CaGa2O4 (Pna21): calculated and measured properties

Volume. In the lab it is 12.69 Å³/atom (diffraction). Calculations give 13.02 Å³/atom with r2SCAN, 13.56 Å³/atom with PBE, 13.98 Å³/atom with revPBE, 12.84 Å³/atom with r2SCAN+D3, 12.96 Å³/atom with PBEsol, 12.85 Å³/atom with r2SCAN0, 12.95 Å³/atom with r2SCANh, 12.75 Å³/atom with HSEsol, 13.15 Å³/atom with PBE0, 14.11 Å³/atom with RPBE, 13.17 Å³/atom with HSE06, 13.53 Å³/atom with B3LYP, 13.17 Å³/atom with PBE+D3 and 12.43 Å³/atom with LDA.